monoclinic VPtSe₄ in C2/m by BEEF-vdW (remark: doubtful: it includes the strain energy of another functional's geometry) => formation energy from the elements -0.44 eV per atom
tetragonal Co₂ZnAl₃ in P4/mmm by LDA (remark: doubtful: it includes the strain energy of another functional's geometry) => formation energy from the elements -0.38 eV per atom
orthorhombic Ag₅RhCo₆Al₄ in Fmm2 by PBEsol => formation energy from the elements -0.09 eV per atom
orthorhombic ordered TiPtGe₀.₄Si₀.₆ in Imm2 by PBEsol => formation energy from the elements -0.95 eV per atom
SrNi4Ga2 in I4/mcm by HSE06 (remark: doubtful: it includes the strain energy of another functional's geometry) => formation energy from the elements -0.29 eV per atom
orthorhombic LiCa₄Sc₃ in Cmmm by r2SCAN => formation energy from the elements 0.26 eV per atom
orthorhombic FeCo₃Pd₃ in Imm2 by HSE06 (remark: doubtful: it includes the strain energy of another functional's geometry) => formation energy from the elements -0.26 eV per atom
hexagonal NbNi₃ in P6₃/mmc by HSE06 => formation energy from the elements -0.21 eV per atom; vs measured: NbNi3 (Pmmn): formation enthalpy -127.2 kJ/mol (powder, calorimetry)